First-principles data

Task: estimate the GGA-PBE result for Ca5Fe2Cd [I4/mcm].
Answer: net magnetic moment μ 0.55 Bohr magnetons per atom

Task: estimate the GGA-PBEsol result for ordered W₀.₅Mo₀.₅Co₃ [P6̄m2, No. 187].
Answer: net magnetic moment μ 0.06 Bohr magnetons per atom

Q: What does HSEsol give for Ba2FeTaO6 [P4/mmm] (spins ferromagnetic)?
A: The net magnetic moment μ is 0.50 Bohr magnetons per atom.

Task: estimate the GGA-PBE result for Al1 Cr2 Sn2 [Cmce, No. 64].
Answer: net magnetic moment μ 0.00 Bohr magnetons per atom

Q: What does GGA-PBE give for Co1 Ti1 [P4/nmm, No. 129]?
A: The net magnetic moment μ is 0.60 Bohr magnetons per atom.

Task: estimate the PBE+U result for Cr1 F1 O4 S1 [C2/c, No. 15].
Answer: net magnetic moment μ 0.00 Bohr magnetons per atom

Task: estimate the r²SCAN result for a two-dimensional crystal of S4 Sn1 V1 (biaxially strained in plane by +2%).
Answer: net magnetic moment μ 0.16 Bohr magnetons per atom

Q: What does GGA-PBE give for Al2 Pt1 Ti1 [Fm3̄m, No. 225] (uniaxially strained by -0.5% along [110])?
A: The net magnetic moment μ is 0.53 Bohr magnetons per atom.

Task: estimate the LAK result for Co1 Fe2 Ni1 [Pmmm, No. 47] (uniaxially strained by +0.5% along [010]).
Answer: net magnetic moment μ 2.00 Bohr magnetons per atom

Task: estimate the GGA-PBEsol result for double perovskite Ba2FeMoO6 [Fm-3m] (+1.5% uniaxial strain along [111]).
Answer: net magnetic moment μ 0.40 Bohr magnetons per atom
Measurements on unstrained Ba2FeMoO6 (Fm-3m) find a saturation moment per atom of 0.372 μB (polycrystal, 10 K, SQUID magnetometry).

Q: What does r²SCAN give for Cs3 Ge2 O7 V1 [C2/c, No. 15]?
A: The net magnetic moment μ is 0.00 Bohr magnetons per atom.

Task: estimate the r²SCAN result for Cr2 Fe1 Mn3 O8 [R3̄m, No. 166].
Answer: net magnetic moment μ 1.64 Bohr magnetons per atom

Task: estimate the r²SCAN result for Co1 Mn2 Ni1 [Pmmm, No. 47] (under biaxial strain of +2.25% in the (100) plane).
Answer: net magnetic moment μ 0.37 Bohr magnetons per atom

Task: estimate the SCAN result for Al1 Cl2 Cr1 O2 [Pmm2, No. 25].
Answer: net magnetic moment μ 0.50 Bohr magnetons per atom

Q: What does r²SCAN give for Bi2 Fe1 O6 Ru1 [R3, No. 146] (uniaxially strained by +1.6% along [0001])?
A: The net magnetic moment μ is 0.48 Bohr magnetons per atom.

Q: What does r²SCAN give for Ba₂FeNbO₆ (BFN) [I4/mmm, No. 139]?
A: The net magnetic moment μ is 0.50 Bohr magnetons per atom.